Simulation summary

Task: estimate the DFT (PBEsol) result for hexagonal SnAuLu (P6_3mc) (at 6 GPa).
Answer: calculated band gap 0.00 eV

Task: estimate the PBE+U result for trigonal copper gallium diselenide (P3m1).
Answer: calculated band gap 0.00 eV
In the lab, CuGaSe2 (chalcopyrite, I-42d) shows a band gap of 1.65 eV.

Q: What does DFT (PBEsol) give for tetragonal lanthanum scandate (I4/mcm)?
A: The calculated band gap is 3.21 eV.
Experiment gives LaScO3 (Pnma) a band gap of 6.0 eV (onset of optical conductivity).

Task: estimate the HSE06 hybrid DFT result for 2H graphite (carbon).
Answer: calculated band gap 0.00 eV
Experimentally, C (P63/mmc) has a band gap of 0.0 eV (graphite, 0 K).

Task: estimate the GFN1-xTB (tight binding) result for monoclinic ordered Sn0.5Si0.5C4 (Cm).
Answer: calculated band gap 0.00 eV

Task: estimate the AM05 result for MgPd3 (Cmmm).
Answer: calculated band gap 0.00 eV

Q: What does rev-vdW-DF2 give for BN (Fmm2) (-3% uniaxial strain along [001], other dimensions held)?
A: The calculated band gap is 3.60 eV.
Measurements on unstrained BN (hexagonal, P63/mmc) find a band gap of 5.95 eV.

Task: estimate the HSE06@PBE result for trigonal LuYO3 (P3m1) ((0001)-plane biaxial strain: +3%).
Answer: calculated band gap 5.68 eV

Q: What does SCAN give for 1T-palladium ditelluride (at 6 GPa)?
A: The calculated band gap is 0.00 eV.
Experimentally, PdTe2 (C6, P-3m1) at ambient pressure has a band gap of 0 eV (a metal, no gap).

Q: What does HSE03 give for tetragonal Zr2BiLiO6 (P4/mmm)?
A: The calculated band gap is 2.84 eV.

Q: What does HSE06@PBE give for a freestanding sheet of ZrSeS?
A: The calculated band gap is 1.75 eV.

Q: What does HSE06 hybrid DFT give for trigonal ordered ZrS0.5Se1.5 (P-3m1) (lattice fixed to that of Mo2SSe3)?
A: The calculated band gap is 0.00 eV.

Task: estimate the GW (G0W0@PBE) result for monoclinic ordered Ga0.75Al0.25P0.75As0.25 (Cm) ((010)-plane biaxial strain: +3%).
Answer: calculated band gap 1.74 eV

Task: estimate the DFT (PBEsol) result for tetragonal ordered GaSb0.5As0.5 (P-4m2) (+1.12% [100]/[001] shear strain) (remark: doubtful: the gap is so narrow that the bands may be crossed or inverted).
Answer: calculated band gap 0.14 eV
Measurements on unstrained GaSb0.5As0.5 (alloy, F-43m) find a band gap of 0.81 eV.

Q: What does HSE06@PBE give for a freestanding sheet of sodium tetrachlorobismuthate (biaxially strained in plane by +2%)?
A: The calculated band gap is 3.67 eV.

Q: What does B3LYP give for NbP (I41md) (-1.5% biaxial strain in the (100) plane)?
A: The calculated band gap is 0.00 eV.
Experiment gives unstrained NbP (I41md) a band gap of 0 eV (a metal, no gap).

Q: What does DFT (PBE) give for orthorhombic ordered W0.5Mo1.5Ta0.5Nb0.5 (Cmm2)?
A: The calculated band gap is 0.00 eV.

Task: estimate the PW91 result for monoclinic Ga2ScPO7 (Cm).
Answer: calculated band gap 4.13 eV

Task: estimate the DFT (PBE) result for MgCNi3 (Pm-3m) (at 12 GPa).
Answer: calculated band gap 0.00 eV
Experimentally, MgCNi3 (Pm-3m) at ambient pressure has a band gap of 0 eV (a metal, no gap).

Task: estimate the r2SCAN meta-GGA result for cubic ScInNa2F6 (Fm-3m).
Answer: calculated band gap 2.67 eV

Q: What does RPBE+SOC give for LiAg3 (Cmmm) (on the lattice of AuAg3)?
A: The calculated band gap is 0.00 eV.

Task: estimate the r2SCAN meta-GGA result for tetragonal NbAl2SrO6 (I-42m).
Answer: calculated band gap 0.00 eV

Task: estimate the DFT (PBEsol) result for tetragonal Tl-2201 (I4/mmm) (+3% biaxial strain in (100), no Poisson relaxation).
Answer: calculated band gap 0.00 eV

Q: What does HSE06@PBE give for monoclinic SiWO5 (Pm)?
A: The calculated band gap is 4.43 eV.

Q: What does r2SCAN meta-GGA give for trigonal Ga3N2P (P3m1) (-3% biaxial strain in (0001), no Poisson relaxation)?
A: The calculated band gap is 0.00 eV.

Q: What does DFT (PBE) give for MgO2 (R-3m)?
A: The calculated band gap is 2.40 eV.
As measured, MgO2 (Pa-3) has an optical gap of 4.41 eV (nanostructure, UV-Vis absorption).

Task: estimate the HSE06@PBE result for rhombohedral ZrLi8O6 (R-3).
Answer: calculated band gap 7.00 eV

Task: estimate the DFT (PBE) result for trigonal GaYO3 (P3m1).
Answer: calculated band gap 1.10 eV

Q: What does HSE06@PBE give for α-quartz SiO2 (P3121) (+2% biaxial strain in the (0001) plane, other dimensions held)?
A: The calculated band gap is 7.39 eV.
As measured, unstrained SiO2 (quartz, P3121) has a band gap of 9.0 eV (approximate).

Task: estimate the r2SCAN meta-GGA result for D022 tantalum trialuminide (+2% axial strain along [001] at fixed cross-section).
Answer: calculated band gap 0.00 eV
In the lab, unstrained TaAl3 (I4/mmm) shows a band gap of 0 eV (metallic, no gap).

Q: What does LAK give for monoclinic zirconia (P2_1/c)?
A: The calculated band gap is 4.33 eV.
Experiment gives it a band gap of 5.5 eV.

Q: What does HSEsol give for orthorhombic AlGa2As3 (Imm2)?
A: The calculated band gap is 1.67 eV.